{"compound": "Al₃In intermetallic", "space_group": "Pm3̄m, No. 221", "system": "+0.75% biaxial strain in the (111) plane", "method": "MACE-MPA-0 (machine-learned potential)", "volume [Å³/atom]": 19}
{"compound": "hafnium tungsten niobium oxide (HfWNb₂O₈)", "space_group": "Cmm2, No. 35", "method": "PBEsol", "volume [Å³/atom]": 12}
{"compound": "Ag2 As1 K1 O4", "space_group": "I4̄2m, No. 121", "measured": "volume = 15.42 Å³/atom (293 K, diffraction)", "method": "SevenNet-l3i5 (machine-learned potential)", "volume [Å³/atom]": 16}
{"compound": "A15 trivanadium silicide", "measured": "volume = 13.15 Å³/atom (diffraction)", "method": "PBEsol", "volume [Å³/atom]": 13}
{"compound": "hafnium tungsten titanium oxide (Hf₂WTiO₈)", "space_group": "Cmm2, No. 35", "system": "-2.4% uniaxial strain along [001]", "method": "PBEsol", "volume [Å³/atom]": 12}
{"compound": "scandium gallium oxide (ScGa₃O₆)", "space_group": "Cm, No. 8", "system": "+3% biaxial strain in the (001) plane", "method": "PBEsol", "volume [Å³/atom]": 12}
{"compound": "LiAlCl4", "space_group": "P-4m2", "measured": "LiAlCl4 (P21/c): volume = 24.63 Å³/atom (diffraction)", "method": "PBE+D3(BJ)", "volume [Å³/atom]": 20}
{"compound": "SnGe7", "space_group": "P3m1", "method": "GFN1-xTB (tight binding)", "volume [Å³/atom]": 25}